First-principles data

formula & space group & system & functional & remark & result & lab value \\
\hline
pyrochlore Lu2Ge2O7 & Fd-3m & Sb substituting for Ge, 1 in 8 & rev-vdW-DF2 & doubtful: it includes the strain energy of another functional's geometry & substitution energy 3.38 eV & - \\
Ti5GeSb2 & I4/mcm & - & PBEsol & - & formation energy -0.67 eV/atom & - \\
V2NbMoTe8 & Pmm2, No. 25 & - & r²SCAN+rVV10 & - & density of states within about 0.4 eV of the Fermi level 0.410 states/eV per atom; spin polarisation near the Fermi level 9.88 %; largest spin moment on one atom 1.306 μB & - \\
Ba3Sn2O7 & I4/mmm, No. 139 & substitutional vanadium on the tin site, 1-in-4 replacement & AM05 & - & net spin moment of the cell 1 μB; largest spin moment on one atom 0.917 μB & - \\
BaPtP2 & P2/m, No. 10 & neutral antisite platinum on the phosphorus sublattice (PtP), calculated in a cell of 32 atoms & r²SCAN+SOC & - & density of states within about 0.4 eV of the Fermi level 0.180 states/eV per atom & - \\
GaAlPAs & P3m1, No. 156 & (11-20) surface, thickness t = 5.9 Å & PBEsol+D3 & - & electron affinity 4.63 eV & - \\
SrPd4In6 & I-42m, No. 121 & (001) surface, thickness t = 10.0 Å & PBEsol & - & density of states within about 0.2 eV of the Fermi level 0.596 states/eV per atom & - \\
ScPoBr & Pmmn, No. 59 & 2D slab, 1-layer slab & rVV10 & - & electron affinity 4.59 eV & - \\
ordered InAs0.2Sb0.8 & Cm, No. 8 & neutral missing antimony atom (VSb) (site 1 of 2), 30-atom simulation cell, with respect to the elemental phases & MS-B86bl & doubtful: it includes the strain energy of another functional's geometry & formation energy 2.20 eV & - \\
In3P2Sb & Cmc21, No. 36 & - & PBEsol & without LO-TO splitting & highest zone-center phonon frequency 320 cm-1 & In3P2Sb (alloy, F-43m): highest zone-centre phonon 295 cm⁻¹ (film, room-temperature Raman scattering) \\
BaMgF4 & Cmcm & (010) surface, 21.6 Å film & r2SCAN & - & electron affinity 1.04 eV & - \\
BaRuCoO5 & C2/c, No. 15 & (010) surface, thickness t = 9.3 Å & PBEsol & doubtful & work function 4.14 eV & - \\
HfZrVTe6 & Cm, No. 8 & - & rVV10 & - & density 6.708 g/cm³; mean distance to the nearest neighbour 2.850 Å; lattice constant a 15.05 Å; lattice constant b 3.922 Å; lattice constant c 9.575 Å; β of the conventional cell 107.9 ° & - \\
Y6Rh4Zn5Au & Amm2 & - & PBEsol & - & calculated band gap 0.00 eV & - \\
ZrCoCu4 & F-43m & neutral Zr-on-Co antisite, 24-atom cell & mTASK & - & density of states within about 0.4 eV of the Fermi level 0.541 states/eV per atom; spin polarisation near the Fermi level 22.46 %; largest spin moment on one atom 2.027 μB & - \\
La5RuTe4 & I4/m, No. 87 & (001) surface, thickness t = 6.4 Å & r²SCAN+SOC & doubtful: it includes the strain energy of another functional's geometry & surface energy 0.46 J/m2 & - \\